crystal & symmetry & system & method & V/N [Å3/atom] & observed \\
\hline
Y$_3$CuSe$_6$ & P$\bar{1}$, no. 2 & +1% uniaxial strain along [001] & DFT (LDA) & 23.4 & - \\
Li3N & P6/mmm & +1% biaxial strain in the (0001) plane & r2SCAN+D4 & 11.0 & unstrained Li3N (P6/mmm): volume 11.36 Å³/atom (diffraction) \\
Sc$_2$ZnAl & P4/mmm, no. 123 & - & MACE-MPA-0 (machine-learned potential) & 19.1 & - \\
HfAlIr$_2$ & Fm$\bar{3}$m, no. 225 & - & AM05 & 15.4 & - \\
C8H8I4 & P21/c & +2% uniaxial strain along [010] & HSE06+D3(BJ) & 15.0 & - \\
K$_{2}$ZnCdAs$_{2}$ & P$\bar{4}$m2 & - & DFT (PBEsol) & 25.4 & - \\
Au$_3$Ag$_2$Zn & Cmmm, no. 65 & - & DFT (r2SCAN) & 16.9 & - \\
CuZn & Pmmn & - & SCAN+rVV10 & 12.3 & CuZn (Pm-3m): volume 12.77 Å³/atom (diffraction) \\
EuAgAl$_3$ & I4mm, no. 107 & - & DFT (r2SCAN) & 20.9 & - \\
TaTiIr10 & Pmmm & - & DFT (PBEsol) & 14.3 & - \\
CePt$_4$In & F$\bar{4}$3m, no. 216 & +2% biaxial strain in the (001) plane & PET-OMat-S (machine-learned potential) & 19.2 & - \\
Zr$_2$HfTaC$_2$N$_2$ & C2/m, no. 12 & - & hybrid DFT (HSE06) & 11.9 & - \\
GeH$_2$ClI & Pna2$_1$, no. 33 & - & r2SCAN+D3(BJ) & 23.9 & - \\
MoO$_3$ & Cmcm, no. 63 & - & r2SCAN+rVV10 & 12.2 & MoO3 (Pnma): volume 12.68 Å³/atom (diffraction) \\
Sc$_3$Pd$_2$Hg & P4/mmm, no. 123 & - & PET-OMat-S (machine-learned potential) & 19.5 & - \\
Co$_3$Ni & P$\bar{6}$m2, no. 187 & +1% biaxial strain in the (0001) plane & MEAM (force field) & 11.2 & - \\
Cs$_2$MgI$_4$ & P2$_1$/m, no. 11 & - & DFT (r2SCAN) & 50.0 & - \\
LuSb2O4Cl & P4/mmm & - & MACE-MPA-0 (machine-learned potential) & 15.2 & - \\
VSi$_7$C$_8$ & P3m1, no. 156 & - & DFT (PBEsol) & 10.5 & - \\
Mg$_3$VNi$_4$ & R$\bar{3}$m, no. 166 & -2.4% uniaxial strain along [11-20] & SevenNet-l3i5 (machine-learned potential) & 13.5 & - \\
VReSe$_4$ & Cm, no. 8 & - & rVV10 & 21.0 & - \\
CdGa$_4$Se$_7$ & C2/c, no. 15 & - & DFT (r2SCAN) & 26.6 & - \\
fluorite-type SiO2 & Fm-3m & - & r2SCAN+D3(BJ) & 7.7 & SiO2 (P3221): volume 12.56 Å³/atom (diffraction) \\
CaRhInSn & Cmc2$_1$, no. 36 & at 2 GPa & PET-MAD-S 1.6 (machine-learned potential) & 21.5 & - \\